First-principles data

## tetragonal K2CdGeSe4 (I-42m), (001) facet, 6.8 Å film
HSE06 hybrid DFT results
computed electronic band gap: 1.14 eV

## tetragonal Rb2ZrCl4Br2 (I4/m), (101) facet, 17.9 Å film
HSE12 results
computed electronic band gap: 5.00 eV
experiment: bulk Rb2ZrCl4Br2 (alloy, Fm-3m): optical gap = 3.78 eV (optical band gap)